| Formula | Space group | measured | Method | Volume [Å³ per atom] |
|---|---|---|---|---|
| rhombohedral ZnCdNBr | R3m, rhombohedral | - | revPBE+D3(BJ) | 16.3 |
| monoclinic InAl₂B₃N₆ | Cm, monoclinic | - | MACE-MPA-0 (machine-learned potential) | 10.1 |
| orthorhombic AlGa₄As₄Sb | Imm2, orthorhombic | - | GGA-PBE | 24.9 |
| epsilon-Ti₂N | - | volume = 12.37 Å³/atom (diffraction) | DFT-LDA | 11.8 |
| orthorhombic Ti-Nb-Ni-Al compound TiNbNi₂Al₄ | Pmm2, orthorhombic | - | GGA-PBEsol | 14.2 |
| orthorhombic AlGa₂AsSb₂ | Imm2, orthorhombic | - | PET-OMat-S (machine-learned potential) | 27.9 |
| trigonal In₂Al₆Te₂Se₃S₃ | P3m1, trigonal | - | PBE+D3(BJ) | 25.9 |
| PtNi3Si4 | Pm | - | r²SCAN | 12.7 |
| α-TiNBr | Pmmn, orthorhombic | volume = 18.26 Å³/atom (diffraction) | PET-MAD-S 1.6+D3(BJ) (machine-learned potential) | 18.2 |
| tetragonal In-Sn compound InSn | I4̄m2, tetragonal | - | PET-OMAD-S (machine-learned potential) | 26.3 |
| α-SnO | P4/nmm | volume = 17.48 Å³/atom (diffraction) | DFT-LDA | 16.7 |
| B2 MnNi | Pm3̄m, cubic | volume = 13.23 Å³/atom (diffraction) | SevenNet-0 (machine-learned potential) | 12.4 |
| corundum-type In2O3 | R-3c | volume = 12.61 Å³/atom (diffraction) | GGA-PBE | 13.2 |
| tetragonal LiGaO₂ (lithium gallium oxide) | I4₁/amd, tetragonal | LiGaO2 (Pna21): volume = 10.75 Å³/atom (diffraction) | SevenNet-l3i5 (machine-learned potential) | 9.1 |
| CoTe2 | Pa-3 | CoTe2 (Pnnm): volume = 21.60 Å³/atom (diffraction) | GGA-PBE | 21.2 |
| monoclinic ordered Sb₂Te₁.₅Se₁.₅ | Cm, monoclinic | - | MACE-MPA-0 (machine-learned potential) | 32.1 |
| Mg2TiGeO6 | R3 | - | rigid-ion Morse (force field) | 10.2 |
| InBAl8As6Sb4 | Pm | - | GGA-PBEsol | 24.8 |
| NaAg3Li4Se4 | P-43m | - | GGA-PBE | 21.0 |
| Hg2SeTe | P3m1 | - | GGA-PBE | 33.9 |
| cubic CdS | F4̄3m, cubic | volume = 24.81 Å³/atom (diffraction) | r²SCAN | 25.5 |
| orthorhombic W-Mo compound W₅Mo₂ | Fmmm, orthorhombic | - | GGA-PBE | 16.0 |
| hexagonal ordered Ta₀.₅Nb₀.₅N | P6̄m2, hexagonal | - | GGA-PBEsol | 10.6 |
| trigonal GaInNAs | P3m1, trigonal | - | GGA-PBEsol | 18.8 |